{"compound": "monoclinic GeSi3", "space_group": "C2", "method": "MACE-MPA-0 (machine-learned potential)", "volume [Å³/atom]": 22.2}
{"compound": "rhombohedral SnSb2O6", "space_group": "R3", "system": "+1% [11-20] uniaxial strain", "method": "DFT-LDA", "volume [Å³/atom]": 14.6}
{"compound": "orthorhombic PdSi", "lab value": "volume 14.65 Å³/atom (diffraction)", "method": "DFT (PBEsol)", "volume [Å³/atom]": 14.6}
{"compound": "cubic CeO", "space_group": "Fm-3m", "method": "MACE-MPA-0 (machine-learned potential)", "volume [Å³/atom]": 15.5}
{"compound": "GeSi2", "space_group": "P3m1", "system": "-0.8% biaxial strain in the (11-20) plane", "method": "PET-OMAD-S (machine-learned potential)", "volume [Å³/atom]": 20.6}
{"compound": "cubic Ba2TiHfO6", "space_group": "Fm-3m", "system": "at a pressure of 8 GPa", "method": "DFT (PBEsol)", "volume [Å³/atom]": 13.0}
{"compound": "Hf3InN4", "space_group": "Pm-3m", "method": "DFT-LDA", "volume [Å³/atom]": 11.5}
{"compound": "rhombohedral Lu4IrAuAg2", "space_group": "R-3m", "system": "-3.6% [0001] uniaxial strain", "method": "DFT (PBEsol)", "volume [Å³/atom]": 20.0}